{"compound": "alpha-HGaO2", "method": "DFT-PBEsol", "cell volume per atom [Å³ per atom]": 8.2, "expt.": "volume = 8.22 Å³/atom (293 K, diffraction)"}
{"compound": "Li2TaSbO6", "space_group": "R-3", "method": "PET-OMAD-S (machine-learned potential)", "cell volume per atom [Å³ per atom]": 10.5}
{"compound": "MgCd2Zn5Se8", "space_group": "P3m1", "method": "DFT-PBE", "cell volume per atom [Å³ per atom]": 25.4}
{"compound": "Pb3Ge2Te5", "space_group": "R-3m", "method": "DFT-PBEsol", "cell volume per atom [Å³ per atom]": 30.2}